First-principles data

[r²SCAN] PdLaSi [P-6m2], [1-100] axis strained uniaxially by -2.4%: volume = 22.4 Å³/atom
[LDA] ordered GeSe0.5S0.5 [Cm]: volume = 21.1 Å³/atom
[PBEsol] Hg2CdZnSeS2Te [Pm]: volume = 26.5 Å³/atom
[PET-MAD-S 1.6 (machine-learned potential)] SnTi2 [P6_3/mmc], P = 4 GPa: volume = 17.6 Å³/atom; vs measured: SnTi2 (P63/mmc) at ambient pressure: volume 17.81 Å³/atom (diffraction)
[MACE-MPA-0 (machine-learned potential)] YGe2TaO8 [I-4m2]: volume = 12.3 Å³/atom
[r2SCAN+D3(BJ)-ATM+SOC] TaGa2AsO8 [Cmmm]: volume = 10.1 Å³/atom
[GFN1-xTB (tight binding)] zinc-blende GaN [F-43m], at 3 GPa: volume = 12.5 Å³/atom; vs measured: GaN (P63mc) at ambient pressure: volume 11.52 Å³/atom (diffraction)
[rMS-RPBEl] InCd2N [P6_3/mmc]: volume = 19.5 Å³/atom
[PBEsol] defect chalcopyrite In2ZnTe4: volume = 32.8 Å³/atom
[Stillinger-Weber (force field)] Hg3S2Te [Imm2]: volume = 27.6 Å³/atom
[BLYP] Cu2ScAlSe4 [I-42m], +0.5% biaxial strain in the (001) plane: volume = 24.9 Å³/atom
[PET-OMat-S+D3(BJ) (machine-learned potential)] AgCuB2S4 [I-4], +2.4% equibiaxial strain in (100): volume = 15.1 Å³/atom